DFT results

Compound & Symmetry & System & expt. & Functional & Remark & Result \\
\hline
Ag3Sn & Pm-3m & - & - & GGA-PBE & - & elastic Debye temperature 183.8 K \\
In2GaN3 & Pm & - & - & PET-OMat-S (machine-learned potential) & - & formation energy -0.10 eV per atom \\
ScGaGe & P63/mmc & - & - & PET-OMAD-S (machine-learned potential) & - & volume 17.5 Å³ per atom \\
SnCdO2 & P4mm & - & - & WC & - & calculated smallest direct gap 1.212 eV \\
ZnO & P42/mnm & - & ZnO (P63mc): volume = 11.90 Å³/atom (293 K, diffraction) & PW91 & - & volume 12.8 Å³ per atom \\
hexagonal ReB2 & P63/mmc & -2% uniaxial strain along [1-100] & - & PET-OMat-S (machine-learned potential) & - & energy relative to the unstrained cell 7.874 meV/atom; uniaxial stress, positive in tension -13.78 GPa \\
ordered Hf0.5Ti0.5O2 & C2/m & under uniaxial strain of -3% in the [010] direction & - & GGA-PBEsol & - & energy relative to the unstrained cell 7.482 meV/atom; uniaxial stress, positive in tension -5.418 GPa \\
Pb3SnTi2O9 & Cm & - & - & DFT-LDA & - & electron effective mass 1.21 electron masses \\
In2GaAlN4 & I-4 & - & - & GGA-PBEsol & - & lattice constant a 4.732 Å; lattice constant c 9.280 Å; density 6.111 g/cm³; mean distance to the nearest neighbour 1.971 Å; shortest distance from N to its first shell of neighbours 1.899 Å; longest distance from N to its first shell of neighbours 2.157 Å \\
CsRbClI & P4mm & -3.6% isotropic strain within the (001) plane & - & PBE0@PBE & - & calculated band gap 5.85 eV \\
BC8 C & - & - & C (diamond, Fd-3m): highest zone-centre phonon = 1332 cm⁻¹ (single crystal, T2g, Raman) & GFN1-xTB (tight binding) & without LO-TO splitting & highest zone-center phonon 1352 cm⁻¹ \\
SrMg2Co9 & P63/mmc & - & - & GGA-PBE & - & lattice constant a 4.976 Å; lattice constant c 15.65 Å \\